First-principles data

| formula | symmetry | expt. | theory | remark | result |
|---|---|---|---|---|---|
| Be<sub>2</sub>Cl<sub>5</sub>Cs | C2 | - | HSE06 hybrid DFT | - | calculated bandgap energy 7.33 eV |
| AlLiScZn | F-43m | - | PBEsol+SOC | - | near-Fermi-level density of states (DOS, window half-width ≈ 0.2 eV) 0.380 states/eV per atom; average electron speed at the Fermi level 5.745 10⁵ m/s; G<sub>VRH</sub> 49.81 GPa; Young's modulus E in the Hill approximation 122.0 GPa; elastic tensor component C<sub>11</sub> 116.2 GPa; elastic tensor component C<sub>12</sub> 52.53 GPa |
| Nb<sub>2</sub>NiRuSn<sub>2</sub> | I-42d | - | r2SCAN meta-GGA | - | minimum optical phonon frequency ω<sub>min</sub> at the Γ point (imaginary modes negative) 93.77 cm-1 |
| Ga3BP3Sb | Amm2 | - | DFT (PBEsol) | - | minimum optical phonon frequency ω<sub>min</sub> at the Γ point (imaginary modes negative) 26.23 cm-1 |
| NaCuO | I4/mmm | volume 15.27 Å³/atom (diffraction) | r2SCAN meta-GGA | - | volume 14.9 Å³/atom |
| GaInN<sub>6</sub>Y<sub>4</sub> | P2/m | - | DFT (PBEsol) | doubtful | average electronic part of the relative permittivity 9.436; long-wavelength refractive index n<sub>∞</sub> averaged over polarisation directions 3.072 |
| Al<sub>2</sub>Ti<sub>3</sub>Zn | P4/mmm | - | OFR2 | - | near-Fermi-level density of states (DOS, window half-width ≈ 0.4 eV) 0.882 states/eV per atom |
| LiRhSnTi | F-43m | - | DFT-LDA | - | formation energy from the elements -0.74 eV/atom |
| Ga<sub>4</sub>S<sub>4</sub>SeTe | Imm2 | - | r2SCAN meta-GGA | - | density 3.992 g/cm3; average nearest-neighbor distance 2.326 angstrom; lattice constant a 6.927 angstrom; length of lattice vector b 7.121 angstrom; unit cell dimension c 10.35 angstrom; Ga-site bond length averaged over the 4 nearest neighbours 2.360 angstrom |
| BaSe3 | C2/m | - | PET-OMat-S+D3(BJ) (machine-learned potential) | without LO-TO splitting | top zone-centre optical mode 174 cm-1 |
| Pd<sub>2</sub>Ti<sub>3</sub>W | Cmmm | - | EAM (force field) | doubtful: it relaxed to a cell whose proportions differ from the given one's by over 8% | volume 16.9 Å³/atom |
| CuNi<sub>2</sub>Sn | P4/mmm | - | HSE06 hybrid DFT | - | near-Fermi-level density of states (DOS, window half-width ≈ 0.4 eV) 0.344 states/eV per atom; highest Γ-point phonon frequency of the simulation cell 247.5 cm-1 |